Formula; Space group; Case; Method; Remark; Result; measured
hexagonal gallium nitride; -; uniaxially strained by +2.4% along [1-100]; DFT-r2SCAN; -; mean lateral strain ε_lat -0.575 %; -
ZnRuSrH6; R3m; same cell size and shape as SrRuCdH6; PBE0; -; computed electronic band gap 4.29 eV; -
Sn3Si; Pmma; -; DFT-r2SCAN; -; "mass per unit volume 5.128 g/cc; avg. NN distance r_NN 2.685 Å; lattice constant a 4.438 Å; cell length b 4.437 Å; unit cell dimension c 12.64 Å; average nearest-neighbor distance at the 4-coordinate Sn site 2.751 Å"; -
zinc-blende CdSe; F-43m; +3% uniaxial strain along [110], other dimensions held; DFT-HSE06; -; lowest q = 0 optical phonon frequency ν_opt (minus sign if imaginary) 151.2 cm-1; -
Zn2SSe; P-4m2; at 4.5 GPa; DFT (LDA); -; lowest q = 0 optical phonon frequency ν_opt (minus sign if imaginary) 57.78 cm-1; -
CoMgSb; F-43m; -; HISS; -; computed electronic band gap 0.00 eV; -
zinc metasilicate; C2/m; -; DFT-r2SCAN; -; "mass per unit volume 4.978 g/cc; avg. NN distance r_NN 1.758 Å; lattice constant a 12.15 Å; cell length b 2.812 Å; unit cell dimension c 5.738 Å; ∠(a, c) of the conventional cell 105.6 degrees"; ZnSiO3 (amorphous): density 3.86 g/cm³ (glass)
RuWV4; P4/mmm; -; DFT-r2SCAN; -; "density of states within about 0.2 eV of the Fermi energy 0.597 states/eV per atom; intraband plasma frequency ω_p (isotropic average) 5.754 eV; ħω_p,ab 6.192 eV; ħω_p,c 4.758 eV; ρ_0λ averaged over transport directions 9.151 10⁻¹⁶ Ω m²; ab-plane ρ × λ 7.853 10⁻¹⁶ Ω m²"; -
Mo2NbSi6; C222; biaxial ε_∥ = +1%, (001) plane; DFT-r2SCAN; -; "density of states within about 0.2 eV of the Fermi energy 0.264 states/eV per atom; E(ε) − E(0) 3.663 meV per atom; avg. in-plane stress (+ = tension) 4.156 GPa"; -
Pt3Ag5; R-3m; -; DFT-PBEsol; -; "single-crystal elastic constant C44 36.71 GPa; VRH Poisson's ratio 0.366; longitudinal sound velocity v_l (polycrystalline) 4.080 km s⁻¹; v_t (polycrystal) 1.873 km s⁻¹; Debye temperature from elastic constants 250.2 K"; -
SnGe2SiO8; Immm; -; DFT-PBEsol; -; computed minimum direct band gap 1.930 eV; -
Li2NaSe3S6; Imm2; -; MACE-MPA-0 (machine-learned potential); doubtful: it relaxed to a cell whose proportions differ from the given one's by over 8%; volume 25.4 Å³/atom; -
ordered Hg0.4Zn0.6S0.2Te0.8; R3m; -; DFT-r2SCAN; -; "mass per unit volume 6.452 g/cc; avg. NN distance r_NN 2.600 Å; lattice constant a 4.351 Å; unit cell dimension c 53.67 Å; average nearest-neighbor distance at the 4-coordinate Hg site 2.787 Å"; -
akimotoite (magnesium metasilicate); R-3; uniaxially strained by +4.5% along [0001]; r2SCAN+D4; -; computed minimum direct band gap 6.736 eV; unstrained MgSiO3 (enstatite, Pbca): band gap 8.8 eV (300 K, normal-incidence specular reflectance)
Zn2RuY; I4/mmm; -; PET-OMAD-S (machine-learned potential); -; "G_H 36.14 GPa; VRH Young's modulus 98.44 GPa; single-crystal elastic constant C11 144.8 GPa; single-crystal elastic constant C12 114.0 GPa; single-crystal elastic constant C13 95.81 GPa; single-crystal elastic constant C33 170.1 GPa"; -
CoFeSi4; I422; -; DFT-PBEsol; -; "density of states within about 0.4 eV of the Fermi energy 0.562 states/eV per atom; G_H 115.9 GPa; VRH Young's modulus 291.0 GPa; single-crystal elastic constant C11 377.8 GPa; single-crystal elastic constant C12 121.1 GPa; single-crystal elastic constant C13 103.5 GPa"; -
RuCrZrV; P4mm; -; rev-vdW-DF2; -; "density of states within about 0.2 eV of the Fermi energy 0.776 states/eV per atom; mean magnitude of the group velocity on the Fermi surface 3.491 10⁵ m/s; spin polarization near the Fermi level -16.56 %; maximum local spin moment 0.715 μ_B"; -
ordered EuSe0.25Te0.75; R-3m; -; SevenNet-0 (machine-learned potential); -; lowest q = 0 optical phonon frequency ν_opt (minus sign if imaginary) 38.78 cm-1; -
W4VN5; P-6m2; -; MACE-MPA-0 (machine-learned potential); -; "single-crystal elastic constant C44 164.3 GPa; VRH Poisson's ratio 0.308; longitudinal sound velocity v_l (polycrystalline) 6.885 km s⁻¹; v_t (polycrystal) 3.628 km s⁻¹; Debye temperature from elastic constants 567.8 K"; -
VNa3O8; I-42m; -; DFT-PBEsol; doubtful; orientationally averaged effective hole mass (harmonic average) 5.056 m₀; -
Al3NiLa; I4mm; -; BLYP; -; density of states within about 0.2 eV of the Fermi energy 0.580 states/eV per atom; -
CdAg2GeSe3Te; Cm; -; vdW-DF2; without LO-TO splitting; highest optical phonon frequency at Γ 214 cm-1; -
In3TeIS; P3m1; on the lattice of In3TeSeS; rev-vdW-DF2; doubtful; density of states within about 0.2 eV of the Fermi energy 0.441 states/eV per atom; -
AlIn2N3; P-3m1; biaxial ε_∥ = -0.8%, (0001) plane; DFT-PBEsol; -; "E(ε) − E(0) 2.265 meV per atom; avg. in-plane stress (+ = tension) -3.799 GPa"; -
BaSrF2; C2/m; -; rev-vdW-DF2; -; density of states within about 0.4 eV of the Fermi energy 0.377 states/eV per atom; -
MgGa2S2Te2; C2; -; DFT-HSE06; without LO-TO splitting; highest optical phonon frequency at Γ 327 cm-1; -
6H-zinc sulphide; P63mc; 1.5 GPa; AM05; -; volume 19.0 Å³/atom; ZnS (4-layer polytype, P63mc) at ambient pressure: volume 19.81 Å³/atom (diffraction)
ZrTa2Rh9; P-3m1; +1% uniaxial strain along [11-20]; DFT (LDA); -; density of states within about 0.4 eV of the Fermi energy 0.723 states/eV per atom; -
SnAuAs; R3m; -; DFT-PBEsol; doubtful; "average ε_∞ 13.04; mean long-wavelength refractive index 3.611"; -
Ti3N2; R-3c; -; DFT-PBEsol; -; "300 K lattice-scattering resistivity in the basal plane 39.15 μΩ·cm; c-axis resistivity due to electron-phonon scattering at room temperature 25.99 μΩ·cm; e-ph coupling constant 0.290; 300 K electron mean free path 6.131 nm"; -
Sr2P; Pnnm; -; DFT-PBEsol; doubtful; "e-ph coupling constant 0.556; 300 K electron mean free path 1.930 nm"; -
CuLiPd6Pt4; I4/mmm; -; DFT-r2SCAN; without LO-TO splitting; highest optical phonon frequency at Γ 409 cm-1; -